DFT results

With BLYP, we obtain for Zr2Co2In (space group P4/mbm) a density of states within about 0.2 eV of the Fermi energy of 0.925 states/eV per atom.

With r2SCAN, we obtain for InAl2As3 (space group P3m1) a speed of sound (shear waves, polycrystal) of 2.953 km s⁻¹ and a Debye temperature from elastic constants of 336.1 K.

With r2SCAN, we obtain for CsTiV2O7 (space group P2/c) a net magnetization of 0.1 Bohr magnetons per atom.

With Tersoff (force field), we obtain for ordered Ge0.25Si0.75 (space group P3m1) ((0001) in-plane biaxial strain of -1.5%) a volume per atom of 20 A^3/atom.

With PBEsol, we obtain for rock salt lanthanum monophosphide (space group Fm-3m) ((001) in-plane biaxial strain of -1.2%) a lowest zone-centre optic mode frequency (negative when imaginary) of 153.2 cm⁻¹.

With MS2, we obtain for Ni3PtSi4 (space group Pm) (+2.4% uniaxial strain along [001]) a density of states within about 0.2 eV of the Fermi energy of 0.312 states/eV per atom.

With B3PW91, we obtain for ordered InAs0.5P0.5 (space group P3m1) a calculated band gap of 1.0 eV.

With PET-OMAD-S (machine-learned potential), we obtain for PtGe4Se3Te2 (space group R3m) a ΔHf of -0.2 eV per atom.

With HSEsol, we obtain for rokühnite (H4FeO2Cl2) a largest local spin magnetic moment μ_spin of 3.684 μB.

Calculations on zirconium(IV) telluride (space group P-3m1) ((0001) in-plane biaxial strain of +2.25%) with optB88-vdW yield a density of states within about 0.2 eV of the Fermi energy of 0.253 states/eV per atom, a ⟨vF⟩ of 3.591 10⁵ m/s, a strain energy per atom of 9.023 meV/atom and an average in-plane normal stress (+ tensile, − compressive) of 1.929 GPa.

Calculations on SnGe2SiO8 (space group P2/m) (-0.5% biaxial strain in the (001) plane) with PBEsol yield a first-shell Si bond distance (max.) of 1.847 Å and an εzz (z normal to the (001) plane) of 0.565 %.

With LDA, we obtain for SnSi11 (space group Cm) (under an applied pressure of 4 GPa) a calculated band gap of 0.0 eV.

Calculations on FeSi-type ruthenium monosilicide (space group P2_13) with PBE yield a B0 of 208 GPa.

With PBEsol, we obtain for InAl5P6 (space group Pmm2) (remark: without LO-TO splitting) a top zone-centre optical mode of 452 cm⁻¹.

With PBEsol, we obtain for Hf2GeSiO8 (space group Pm) a CBM effective mass of 0.47 m_e.

With MACE-MPA-0 (machine-learned potential), we obtain for GaNbC2 (space group R3m) a lowest zone-centre optic mode frequency (negative when imaginary) of 77.44 cm⁻¹.

With PBE+D3(BJ), we obtain for 2H-stannic sulfide (space group P-3m1) (under uniaxial strain of -1% in the [11-20] direction) a ⟨ε⊥⟩ of 0.295 %.

With PET-MAD-S 1.6 (machine-learned potential), we obtain for elemental selenium (space group C2/m) a volume per atom of 23 A^3/atom. Experiment gives Se (P21/c) a volume of 29.25 Å³/atom (150 K, diffraction).

Calculations on Pt2HgSe3 (space group P-3m1) with LDA yield a cell parameter a of 7.345 Å, a c of 5.199 Å, a density of 11.32 g/cm3 and a ⟨dNN⟩ of 2.512 Å. In the lab, Pt2HgSe3 (P-3m1) shows a = 7.348, c = 5.295 Å (powder X-ray diffraction) and a density of 10.9 g/cm³ (jacutingaite, synthetic).

Calculations on trigonal Te (space group P3221) (+1% uniaxial strain along [1-100]) with B3LYP yield a calculated Eg (direct) of 0.679 eV. Experimentally, unstrained Te (hexagonal, P3121) has a band gap of 0.33 eV.

With PBEsol, we obtain for WGeSi (space group Cm) a volume per atom of 14 A^3/atom.

With PET-OMat-S (machine-learned potential), we obtain for InGaAlN3 (space group Imm2) ((001) in-plane biaxial strain of +2.4%) a strain energy per atom of 9.030 meV/atom and an average in-plane normal stress (+ tensile, − compressive) of 4.543 GPa.

With PBEsol, we obtain for Ta3SiC4 (space group P-43m) (under uniaxial strain of +3% in the [001] direction) a calculated band gap of 0.0 eV.

Calculations on disilicon dinitride oxide (space group Cmc2_1) with GW (G0W0@PBE) yield a calculated Eg (direct) of 7.075 eV.

Calculations on ordered Ga1.5Al0.5O3 (space group R3) with PBEsol (remark: doubtful: it includes the strain energy of another functional's geometry) yield a ΔHf of -2.2 eV per atom.

With SevenNet-0 (machine-learned potential), we obtain for Fe2Co3Ni3 (space group Pmmm) ((001) in-plane biaxial strain of +3%) a strain energy per atom of 8.607 meV/atom and an average in-plane normal stress (+ tensile, − compressive) of 3.899 GPa.

Calculations on Na2SO (space group P31m) with mBJ (remark: doubtful) yield a harmonic average of the effective mass of holes over crystal directions of 4.978 m_e.

With HSE06+D3(BJ), we obtain for zinc metasilicate (space group Cm) a calculated Eg (direct) of 2.866 eV.

Calculations on trimanganese tellurate (space group R-3) ((11-20) in-plane biaxial strain of -2.25%) with mBJ (remark: not the ground state) yield a largest local spin magnetic moment μ_spin of 4.552 μB.

With PBE, we obtain for GeSiO4 (space group C2221) a harmonic average of the effective mass of holes over crystal directions of 2.565 m_e.

With LDA, we obtain for CoSb6Se2 (space group P-62m) a density of 7.553 g/cm3, a ⟨dNN⟩ of 2.834 Å, a cell parameter a of 7.988 Å, a c of 3.770 Å and a Se-site bond length averaged over the 9 nearest neighbours of 3.166 Å.

Calculations on Na3V6N11 (space group P4bm) with r2SCAN+D3(BJ) yield a harmonic average of the effective mass of holes over crystal directions of 1.674 m_e.